WSSe (P$\bar{6}$m2, no. 187), biaxial ε$_∥$ = -2%, (0001) plane | PBE+D3(BJ) | theoretical direct gap E$_g$,dir: 1.306 eV [measured: WSSe (alloy, P63/mmc): optical gap = 1.77 eV (1 layer, micro-photoluminescence peak)]
ordered GaAs$_{0.5}$Sb$_{0.5}$ (Pmm2, no. 25), biaxial ε$_∥$ = -2.4%, (100) plane | DFT (PBE) | unit cell dimension a: 4.300 angstrom | cell length b: 12.45 angstrom | unit-cell parameter c: 5.809 angstrom | calculated density: 5.385 g/cc | mean nearest-neighbor separation: 2.516 angstrom | minimum first-shell distance around As: 2.462 angstrom
Ti5Nb (Pmmm) | PET-MAD-S 1.6 (machine-learned potential) (remark: doubtful: it relaxed to a cell whose proportions differ from the given one's by over 8%) | volume: 17.6 Å3/atom
Ta$_2$TiVO$_8$ (Imm2, no. 44) | DFT (PBE) | magnetic moment per atom: 0.25 μB/atom
NiCu$_2$ (Fm$\bar{3}$m, no. 225) | DFT (r2SCAN) | frequency of the lowest Γ-point optical mode (negative values denote imaginary frequencies): 183.3 cm^-1
TiMo2Ni9 (R3m), -0.5% uniaxial strain along [0001] | PET-OMat-S (machine-learned potential) | volume: 11.8 Å3/atom
KO (P$\bar{6}$2m, no. 189) | LAK | theoretical band gap E$_g$: 2.62 eV
BaIn4Si3 (P4/mmm) | DFT (PBE) (remark: without LO-TO splitting) | highest Γ-point phonon frequency: 339 cm^-1
KNbO$_3$ (Pm$\bar{3}$m, no. 221), biaxial ε$_∥$ = +2.25%, (001) plane | AM05 | volume: 13.2 Å3/atom [measured: unstrained KNbO3 (P4mm): volume = 12.98 Å³/atom (diffraction)]
CoNi$_3$O$_4$ (Cmmm, no. 65), uniaxial [001] strain of +3%, laterally clamped | HSEsol | largest on-site spin moment: 2.631 μB
In2GaP3 (P3m1), on the lattice of In2GaAs3 | PBE+D3 | theoretical band gap E$_g$: 0.00 eV
ordered Ge$_{1.5}$Si$_{1.5}$N$_4$ (C2, no. 5), biaxial ε$_∥$ = +1%, (010) plane | PBE0@PBE | theoretical band gap E$_g$: 5.09 eV
B$_4$PAs$_2$Sb (R3m, no. 160) | PET-MAD-S 1.6 (machine-learned potential) | ΔH$_f$: -0.02 eV/atom
CdMgSSe (P3m1), +1.5% biaxial strain in the (0001) plane | DFT (PBE) | lattice strain Δd/d$_0$ of the (0001) planes: -1.308 %
Ta$_2$O$_5$ (Cmmm, no. 65), uniaxially strained by -1% along [010] | PBE0+D3(BJ) | theoretical direct gap E$_g$,dir: 4.863 eV [measured: unstrained Ta2O5 (Amm2): band gap = 4.0 eV (powder, diffuse reflectance)]
Ir (Fd$\bar{3}$m, no. 227) | DFT (PBE) | DOS near E$_F$ (about ±0.2 eV): 1.794 states/eV per atom
Fe3Sn (Fm-3m) | PET-OMat-S (machine-learned potential) | arithmetic mean of the Voigt and Reuss shear moduli: 34.15 GPa | Hill-averaged Young's modulus: 91.83 GPa | elastic tensor component C$_{11}$: 107.8 GPa | elastic tensor component C$_{12}$: 93.90 GPa | elastic tensor component C$_{44}$: 83.47 GPa | ν$_{VRH}$: 0.345
K$_3$B$_2$Nb$_3$O$_{12}$ (P31m, no. 157) | DFT (PBEsol) | unit cell dimension a: 8.805 angstrom | unit-cell parameter c: 3.923 angstrom | calculated density: 3.844 g/cc | mean nearest-neighbor separation: 1.814 angstrom | minimum first-shell distance around K: 2.761 angstrom | longest K bond length in the first coordination shell: 3.355 angstrom [measured: a = 8.753, c = 3.966 Å (diffraction)]
TaWMo2Se8 (Cm), +2.25% uniaxial strain along [010] | r2SCAN+rVV10 (remark: doubtful) | DOS near E$_F$ (about ±0.4 eV): 0.246 states/eV per atom
PbCdSSe (P63mc), -0.75% uniaxial strain along [0001] | DFT (PBE) | ΔE vs. the undeformed cell: 0.360 meV per atom | stress along the uniaxial loading direction (positive for tension): -0.424 GPa
LaYFe$_2$O$_6$ (R32, no. 155) | MACE-MPA-0 (machine-learned potential) | frequency of the lowest Γ-point optical mode (negative values denote imaginary frequencies): -91.23 cm^-1
Ba$_2$ZrTiO$_6$ (P4/mmm, no. 123), uniaxially strained by -1% along [110] | HSEsol | theoretical band gap E$_g$: 3.71 eV [measured: unstrained Ba2ZrTiO6 (alloy, Pm-3m): band gap = 3.3 eV (diffuse reflectance)]
ordered HgS$_{0.5}$Se$_{0.5}$ (R$\bar{3}$m, no. 166) | DFT (PBE) | DOS near E$_F$ (about ±0.2 eV): 0.479 states/eV per atom | mean Fermi velocity ⟨v$_F$⟩: 4.919 10⁵ m/s
PtAl$_2$ (I4/mmm, no. 139) | DFT (r2SCAN) | B$_0$: 160 GPa
orthorhombic ZnGeN$_2$, biaxial ε$_∥$ = -0.5%, (001) plane | DFT (PBE) | unit cell dimension a: 5.491 angstrom | cell length b: 6.467 angstrom | unit-cell parameter c: 5.266 angstrom | calculated density: 5.897 g/cc | mean nearest-neighbor separation: 1.919 angstrom | minimum first-shell distance around N: 1.878 angstrom [measured: ZnGeN2 (Pna21): a = 5.454, b = 6.441, c = 5.194 Å (diffraction, on the paper's own axes)]
In$_2$MnSnTe$_4$ (I$\bar{4}$2m, no. 121), biaxial ε$_∥$ = +1.6%, (001) plane | hybrid DFT (HSE06) | magnetic moment per atom: 0.00 μB/atom
TiMoS$_2$Se$_2$ (P3m1, no. 156) | optB88-vdW (remark: doubtful: it includes the strain energy of another functional's geometry) | ΔH$_f$: -1.00 eV/atom
PdNiB$_2$ (Pmn2$_1$, no. 31) | DFT (PBEsol) | volume: 9.1 Å3/atom
InN (F-43m), -3% biaxial strain in the (001) plane | DFT (PBE) | theoretical band gap E$_g$: 0.00 eV [measured: unstrained InN (zincblende, F-43m): band gap = 0.61 eV (direct)]
AuNi$_3$In$_4$ (P3m1, no. 156), cell parameters taken from AuPd$_3$In$_4$ | DFT (PBEsol) | DOS near E$_F$ (about ±0.2 eV): 0.766 states/eV per atom
cubic Ag2O (Pn-3m) | MACE-MPA-0 (machine-learned potential) | arithmetic mean of the Voigt and Reuss shear moduli: 3.51 GPa | Hill-averaged Young's modulus: 10.33 GPa | elastic tensor component C$_{11}$: 65.06 GPa | elastic tensor component C$_{12}$: 58.58 GPa | elastic tensor component C$_{44}$: 3.70 GPa | ν$_{VRH}$: 0.472
ordered In$_{0.25}$Al$_{0.75}$P (R3m, no. 160), biaxial ε$_∥$ = +0.75%, (10$\bar{1}$0) plane | WC | volume: 22.1 Å3/atom